According to DFT (PBEsol), Mg4SSe2Te (No. 21) (uniaxial [001] strain of -1.6%) has a mean atomic volume of 26.7 Å^3/atom.

According to r2SCAN meta-GGA, CuIF6 (No. 148) has a mean atomic volume of 17.2 Å^3/atom.

At the SevenNet-0+D3(BJ) (machine-learned potential) level, scandium indium selenide (ScInSe3) (No. 10) shows a mean atomic volume of 28.7 Å^3/atom.

At the HSE06 hybrid DFT level, intermetallic WAl5 (No. 155) (biaxially strained by +1% in the (10-10) plane) shows a mean atomic volume of 15.4 Å^3/atom.

According to r2SCAN meta-GGA, CdZn5Se4Te2 (No. 157) (biaxially strained by +0.8% in the (0001) plane) has a mean atomic volume of 25.9 Å^3/atom.

At the r2SCAN meta-GGA level, InAl5P2As4 (No. 156) (biaxially strained by -1.5% in the (0001) plane) shows a mean atomic volume of 22.4 Å^3/atom.

At the MACE-MPA-0 (machine-learned potential) level, Nb2V2C3 (C2/m) shows a mean atomic volume of 11.4 Å^3/atom.

According to r2SCAN meta-GGA, intermetallic Fe3Co2PtNi2 (No. 69) (remark: doubtful: it relaxed to a cell whose proportions differ from the given one's by over 8%) has a mean atomic volume of 11.9 Å^3/atom.

At the DFT (PBEsol) level, Pb7STe6 (No. 166) shows a mean atomic volume of 32.2 Å^3/atom.

According to r2SCAN meta-GGA, Pt3Ni5Ge3Si5 (No. 8) (pressure: 3 GPa) has a mean atomic volume of 13.4 Å^3/atom.

According to DFT (PBEsol), iron aluminum silicide (Fe4AlSi3) (No. 123) (biaxially strained by -2.4% in the (100) plane) has a mean atomic volume of 10.1 Å^3/atom.

According to r2SCAN meta-GGA, hafnium titanium arsenide (HfTiAs) (No. 189) has a mean atomic volume of 17.2 Å^3/atom.

According to N12, HfPo (No. 194) has a mean atomic volume of 24.7 Å^3/atom. Experimentally, it has a volume of 23.95 Å³/atom (diffraction).

According to rVV10, HfZrSe2Te2 (No. 12) has a mean atomic volume of 29.1 Å^3/atom.

According to r2SCAN meta-GGA, Cu5Pt7 (P3m1) has a mean atomic volume of 14.1 Å^3/atom.

According to SevenNet-0 (machine-learned potential), intermetallic Co7Ni (No. 225) has a mean atomic volume of 11.0 Å^3/atom.